First-principles data

FeNi3ZnAl3 (P4mm), (110) surface, 10.3 Å film; SevenNet-0 (machine-learned potential); γ_surf: 1.41 J/m2
ordered ReSi0.5Ge0.5 (P2_1), (001)-oriented surface, t_film = 9.7 Å; DFT-PBEsol; work function φ: 4.74 eV
GaSc5N6 (gallium scandium nitride) (Pm), neutral N vacancy (site 5 of 6), vs. pure elements, 24 atoms/cell; PET-OMat-S (machine-learned potential); formation enthalpy: 2.42 eV
MoReS2Te2 (Imm2); AM05; density of electronic states g(E) within roughly 0.4 eV on either side of the Fermi level: 0.396 states/eV per atom
Al3NP2 (P3m1), neutral Al vacancy (next to 3 N and 1 P), supercell of 24 atoms; PBE+D3 (remark: doubtful); M_tot per cell: 0.000 μB; highest spin moment of any atom: 0.000 μB
W4MoN5 (Amm2), Zr substituting for W (site 3 of 4), 25% Zr; r2SCAN+SOC; density of electronic states g(E) within roughly 0.4 eV on either side of the Fermi level: 0.407 states/eV per atom
ordered Na0.25Li0.75NbN2 (R-3m); DFT-PBEsol (remark: doubtful); hole effective mass (harmonic mean over directions): 0.317 m_0
In, (110)-cut slab, ~15 Å thick, outermost In replaced by Sn; DFT-PBE; ⟨dNN⟩: 3.333 Å; z_max − z_min of the atomic positions: 12.32 Å; nearest-neighbour separation between a substitutional atom and the host film: 3.319 Å
Na2BiSbSe4 (Imma); DFT-PBE; calculated E_gap: 1.00 eV
ordered Cd0.5Zn0.5Se (R3m), (11-20)-oriented surface, t_film = 8.4 Å; revPBE+D3(BJ); CBM depth below vacuum: 3.92 eV
Ni2CuInSb (nickel copper indium antimonide) (P3m1); DFT-PBEsol; density of electronic states g(E) within roughly 0.4 eV on either side of the Fermi level: 0.388 states/eV per atom
2H-TaS2 (P6_3/mmc); rev-vdW-DF2; E_form: -1.27 eV/atom; vs experiment: formation enthalpy = -354 kJ/mol (powder, Kubaschewski's thermochemical tables)
HfGeSi2N4O2 (P1); DFT (LDA); average distance from Hf to its 4 nearest neighbors: 2.002 Å
ordered Zr0.5Ti0.5AsBr (P2/m), 2D sheet, 1-layer; optB86b-vdW (remark: doubtful: it includes the strain energy of another functional's geometry); E_form: -0.82 eV/atom
CrS2 (I-42d), (110) surface, 9.0 Å film; DFT-PBE; work function φ: 5.51 eV
GdY2Fe9 (R3m); SevenNet-0 (machine-learned potential); E_form: -0.13 eV/atom
TiCoSi (P-62m), (10-10) surface, 20.9 Å film; DFT (LDA); density of electronic states g(E) within roughly 0.2 eV on either side of the Fermi level: 0.886 states/eV per atom
K2SeBr3Cl3 (R-3m); SevenNet-l3i5 (machine-learned potential) (remark: doubtful: it includes the strain energy of another functional's geometry); E_form: -1.05 eV/atom
ZrMoSi (zirconium molybdenum silicide) (Fmmm); PET-OMat-S (machine-learned potential); B0: 167 GPa
Ca3NSb (Pm-3m); DFT-PBE; calculated E_gap: 0.41 eV
L12 Cu3Au, (111)-oriented surface, t_film = 8.8 Å; DFT (r2SCAN); work function φ: 4.85 eV
TaWS3Se (P3m1), Sb atom occupying a Ta lattice site, 1/4 substitution; PBE+D3(BJ); lattice parameter a: 3.279 Å; cell length c: 12.33 Å; average bond length at the dopant site (6 nearest neighbors): 2.670 Å; volumetric strain based on volume per atom: 2.214 %
α-SrSi2, Bi atom occupying a Si lattice site, 1/16 substitution; DFT-PBE (remark: doubtful: it includes the strain energy of another functional's geometry); substitutional energy: 0.77 eV
AlTaO4 (Cmmm); mBJ; hole effective mass (harmonic mean over directions): 1.892 m_0